Zn2GeO4 (zinc germanate) [I-42m] was studied in PBEsol, where its calculated lowest direct band-gap energy E_dir equals 2.083 eV. As measured, Zn2GeO4 (R-3) has a band gap of 4.4 eV (powder, diffuse reflectance).
In2Ga3AsSb4 [R3m] was studied in PBE0, where its calculated lowest direct band-gap energy E_dir equals 0.761 eV.